Calculated properties

Compound & Space group & Case & Theory & Remark & Result & measured \\
\hline
PtNb$_2$S$_4$Se$_2$ & C2/m & +1.2% biaxial strain in the (010) plane & GFN1-xTB (tight binding) & - & electronic DOS in a window of about ±0.2 eV centered on the Fermi energy 0.304 states/eV per atom & - \\
Cr$_2$N (chromium nitride) & I4$_1$/amd & - & DFT (PBEsol) & - & electronic DOS in a window of about ±0.2 eV centered on the Fermi energy 0.959 states/eV per atom; relative total energy (P$\bar{3}$1m phase taken as zero) 79.45 meV per atom & - \\
NaBeAs (sodium beryllium arsenide) & P6$_3$/mmc & -1% biaxial strain in the (10-10) plane & DFT-LDA & - & cell volume per atom 17.4 A^3/atom & unstrained NaBeAs (P63/mmc): volume 18.85 Å³/atom (diffraction) \\
intermetallic RhFe$_7$ & Fm$\bar{3}$m & - & HSE06 hybrid DFT & - & computed E$_{gap}$ 0.00 eV & - \\
FeAg2Cu3Sn6 & P3m1 & - & MVS & - & net spin moment 0.21 μ_B/atom & - \\
RbLiTeBr$_4$Cl$_2$ & C2 & on the lattice of CsLiTeBr4Cl2 & vdW-DF-cx & doubtful & hole eff. mass (directional harmonic avg.) 6.592 m₀ & - \\
CrB-type ScSi & - & - & DFT-LDA & - & electronic DOS in a window of about ±0.2 eV centered on the Fermi energy 0.550 states/eV per atom; average v$_F$ 4.080 10⁵ m/s & - \\
intermetallic Ba$_5$SrLa$_2$Zn$_8$ & I4/mmm & - & PET-MAD-S 1.6 (machine-learned potential) & without LO-TO splitting & highest phonon wavenumber at q = 0 (without LO–TO splitting) 117 cm-1 & - \\